Calculated properties

TaCu2 in I4/mmm was studied in r²SCAN (remark: doubtful), where its resistivity from phonons at 300 K (in the basal plane) equals 17.42 μΩ cm, its electron-phonon coupling constant λ equals 0.915 and its electrons' mean free path at 300 K equals 3.530 nm.

the calcium iridium rhodium nitride Ca₂IrRhN₂ in #47 was studied in vdW-DF (remark: without LO-TO splitting), where its highest zone-center phonon frequency equals 866 cm-1.

MgPbSe₂Te₂Zn₂ in #8 was studied in r²SCAN, where its lowest optical phonon at the zone centre (negative if imaginary) equals 39.60 cm⁻¹, its mean electronic relative permittivity equals 9.009 and its long-wavelength refractive index (mean over directions) equals 3.002.

Within PBEsol, intermetallic AlPd₂Cu in #225 is found to have a volume of 13.4 Å³/atom.

HfZrGa in P4/nmm was studied in HSEsol, where its density of states within about 0.2 eV of the Fermi level equals 0.685 states/eV per atom.

Within HSE06, Sb₂Se₃ in #11 is found to have a calculated smallest direct gap of 0.635 eV. Measurements on Sb2Se3 (orthorhombic, Pnma) find a smallest direct gap of 1.17 eV (298 K).

Within r²SCAN, BaRa3Pd2O6 in C2 is found to have a highest zone-centre vibration of the computed cell of 593.6 cm⁻¹.

Within HSE06, AuB₄Ba₂Pt₂Rh in #21 is found to have a volume of 17.8 Å³/atom.

Within r²SCAN+D3(BJ), H2SeCl in P1 (at 4 GPa) (remark: without LO-TO splitting) is found to have a highest zone-center phonon frequency of 2353 cm-1.

Within r²SCAN, the indium gallium phosphide In₃GaP₄ in #6 is found to have a lowest optical phonon at the zone centre (negative if imaginary) of 55.03 cm⁻¹.

Hg₃SSeTe₂Zn in #38 was studied in LDA, where its volume equals 28.4 Å³/atom.

Cu2Au2Ag in C2/c (+0.75% biaxial strain in the (001) plane) was studied in EAM (force field), where its lowest optical phonon at the zone centre (negative if imaginary) equals 45.79 cm⁻¹.

the barium titanium sulfide BaTiS₃ in #167 was studied in PBEsol (remark: without LO-TO splitting), where its highest zone-center phonon frequency equals 424 cm-1. Measurements on BaTiS3 (hexagonal room-temperature phase, P63cm) find a highest zone-centre phonon of 385 cm⁻¹ (300 K, polarized Raman).

Within r²SCAN, cubic Mg₂Si (+1% biaxial strain in the (111) plane) is found to have a calculated smallest direct gap of 2.345 eV. In the lab, unstrained Mg2Si (Fm-3m) shows a smallest direct gap of 2.17 eV (roughly, at 77 K, by reflectivity).

Within r²SCAN, the gold silver indium antimonide Au₂Ag₈InSb in #12 is found to have a lowest optical phonon at the zone centre (negative if imaginary) of 48.18 cm⁻¹.

Within HSE06, Al3Ga3P4As2 in P3m1 is found to have a calculated band gap of 1.86 eV.